Calculated properties

We ran DFT (PBEsol) on CsCl-type MnHg (uniaxial strain ε = +0.5% along [001]) and found that its volume is 17 Å³ per atom. As measured, unstrained MnHg (Pm-3m) has a volume of 18.21 Å³/atom (diffraction). When wurtzite cadmium selenide [P63mc, #186] ((0001)-plane biaxial strain: +1.6%) is calculated with PET-MAD-S 1.6 (machine-learned potential), the volume is 29 Å³ per atom. In experiments on unstrained CdSe (P63mc), the volume is 28.05 Å³/atom (diffraction). We ran DFT (LDA) on SiSn [P3m1] and found that its volume is 26 Å³ per atom. We ran DFT (r2SCAN) on MgCu2-type Al2Sr [Fd-3m, #227] and found that its volume is 24 Å³ per atom. We ran PET-MAD-S 1.6 (machine-learned potential) on ordered Hg0.25Zn0.75Te [P3m1, #156] ((11-20)-plane biaxial strain: +1.5%) and found that its volume is 31 Å³ per atom. When Sr2AlNbO6 [P4/mmm] is calculated with PET-OMAD-S (machine-learned potential), the volume is 12 Å³ per atom. When PbZrO3 (PZO) [P4mm, #99] ((100)-plane biaxial strain: +2.4%) is calculated with rVV10, the volume is 15 Å³ per atom. In experiments on unstrained PbZrO3 (Pbam), the volume is 14.27 Å³/atom (100 K, diffraction). When PtAu2Ag [F-43m, #216] is calculated with DFT (r2SCAN), the volume is 17 Å³ per atom. We ran DFT (PBE) on AlGa2N3 [R3, #146] ((0001)-plane biaxial strain: -1.2%) and found that its volume is 11 Å³ per atom. When fluorite-type nickel disilicide is calculated with DFT (r2SCAN), the volume is 13 Å³ per atom. Measurements on NiSi2 (Fm-3m) find a volume of 13.17 Å³/atom (diffraction). When Zn4SiGe3N8 [P1, #1] is calculated with MACE-MPA-0 (machine-learned potential), the volume is 12 Å³ per atom. When BN [P-6m2] is calculated with DFT (LDA), the volume is 8 Å³ per atom. In the lab, BN (F-43m) shows a volume of 5.91 Å³/atom (diffraction). We ran AM05 on cubic Heusler Mn3Ge [Fm-3m] (remark: doubtful) and found that its volume is 11 Å³ per atom. When Bi2Na2S3Se [Imm2, #44] is calculated with DFT (LDA), the volume is 23 Å³ per atom. We ran PBE+U on NiAg2P2O7 [C2/c, #15] and found that its volume is 14 Å³ per atom. We ran MACE-MPA-0 (machine-learned potential) on MoHfSe4 [Cmmm, #65] and found that its volume is 24 Å³ per atom. We ran optB88-vdW on W2O5 (ditungsten pentoxide) [Cmmm, #65] ((001)-plane biaxial strain: +1%) and found that its volume is 13 Å³ per atom. We ran MACE-MPA-0 (machine-learned potential) on TiO2 [P42/nmc] and found that its volume is 10 Å³ per atom. In the lab, TiO2 (P42/mnm) shows a volume of 10.38 Å³/atom (diffraction). We ran PBE+D3(BJ) on NaLaS2 (sodium lanthanum sulfide) [R-3m, #166] (P = 4.5 GPa) and found that its volume is 22 Å³ per atom. When Li2Mn2PAs [P4mm] is calculated with MACE-MPA-0 (machine-learned potential), the volume is 14 Å³ per atom. We ran PET-OMat-S (machine-learned potential) on Sc4Fe2InAl [Pmmm] and found that its volume is 18 Å³ per atom. We ran DFT (LDA) on MoZrS5 [Pm, #6] (remark: doubtful: the cell's symmetry or starting geometry may have kept it from a lower structure) and found that its volume is 22 Å³ per atom. When ordered InP0.5As0.5 [P-4m2, #115] (uniaxial strain ε = +1.5% along [001]) is calculated with PET-OMAD-S (machine-learned potential), the volume is 27 Å³ per atom. We ran DFT (PBE) on tetragonal RuTa and found that its volume is 16 Å³ per atom. Experimentally, RuTa (P4/mmm) has a volume of 15.96 Å³/atom (diffraction). When Ni2Ir3Cu [P3m1, #156] is calculated with DFT (PBE), the volume is 13 Å³ per atom. We ran DFT (PBE) on Ge8S3Se2Te3 [C2/m, #12] (P = 3 GPa) and found that its volume is 22 Å³ per atom. We ran DFT (PBEsol) on ScSb2S4I [P4/mmm, #123] and found that its volume is 31 Å³ per atom. When RuBiO3 [R3c, #161] is calculated with DFT (PBEsol), the volume is 12 Å³ per atom. We ran PET-OMat-S (machine-learned potential) on CoTaZrSi2 [I-4m2, #119] ((001)-plane biaxial strain: -1%) and found that its volume is 16 Å³ per atom. We ran DFT (PBE) on cubic PTO [Pm-3m, #221] (Pmmm prior to relaxation) and found that its volume is 13 Å³ per atom. Experimentally, PbTiO3 (P4mm) has a volume of 12.63 Å³/atom (diffraction). When ordered Zr0.25Ti0.75Si [Cc, #9] ((001)-plane biaxial strain: +1.5%) is calculated with DFT (PBE), the volume is 16 Å³ per atom. When MgLu2O4 [I4/mmm] is calculated with MACE-MPA-0 (machine-learned potential), the volume is 12 Å³ per atom.